Computed values

MgZn5S2Se2Te2 in P1 by r²SCAN → density 4.774 g/cm³, mean distance to the nearest neighbour 2.422 Å, lattice constant a 7.039 Å, lattice constant b 7.039 Å, lattice constant c 7.092 Å, mean distance from Zn to its 4 nearest neighbours 2.485 Å
TiAuAl in F-43m, No. 216, in the HfAuAl lattice by r²SCAN → mean distance to the nearest neighbour 2.701 Å, mean distance from the Ti site to its 4 nearest neighbours 2.701 Å
HfPt₂S₆ in C2/m, No. 12 by optB88-vdW (remark: doubtful: it includes the strain energy of another functional's geometry) → energy of formation -0.9 eV per atom
MoFe₃Si₂ in P4/mmm, No. 123, uniaxially strained by +1.6% along [001] by r²SCAN → lowest optical phonon at the zone centre (negative if imaginary) 144.9 cm⁻¹
Fe3TiSi2 in P-3m1 by r²SCAN (remark: doubtful) → mean electron mass 2.10 electron masses
RbKAgNbO4 in I-4 by r²SCAN → mean electron mass 0.66 electron masses
ordered LiMg₀.₅Cd₀.₅As in P-4m2, No. 115 by PBEsol (remark: doubtful) → mean electronic relative permittivity 10.61, mean lattice thermal conductivity at 300 K 3.813 W/(m K), lattice thermal conductivity across the c axis at 300 K 4.189 W/(m K), lattice thermal conductivity along the c axis at 300 K 3.060 W/(m K), mean lattice thermal conductivity at 300 K with a single isotope of each element 3.878 W/(m K), long-wavelength refractive index (mean over directions) 3.257
Zr₂Zn₃Ge in Pmm2, No. 25 by LDA → volume 16 Å³ per atom
ordered Mg₀.₂₅Zn₀.₇₅O in P-43m, No. 215, uniaxially strained by -1.5% along [001] by HSE06 → theoretical smallest direct gap 3.014 eV [experimental value: Mg0.25Zn0.75O (alloy, P63mc): band gap 3.83 eV (film, optical absorption)]
GaPbO₃ in P-31m, No. 162 by TASK → mean electron mass 0.12 electron masses
NbOsBi in F-43m, No. 216 by r²SCAN → mean electron mass 0.33 electron masses
CdS in P3121 by BLYP → lowest optical phonon at the zone centre (negative if imaginary) 25.64 cm⁻¹
TaV₂MoO₆ in R3, No. 146 by r²SCAN+rVV10 (remark: doubtful) → volume 11 Å³ per atom
TiNb₂Mo₃ in Cmm2, No. 35 by LDA (VWN) → theoretical band gap 0.0 eV
LaOs₂Si₂ in I4/mmm, No. 139 by PBEsol → volume 17 Å³ per atom
Zr₃GaC in Pm-3m, No. 221 by HSE03 (remark: without LO-TO splitting) → top optical phonon 610 cm⁻¹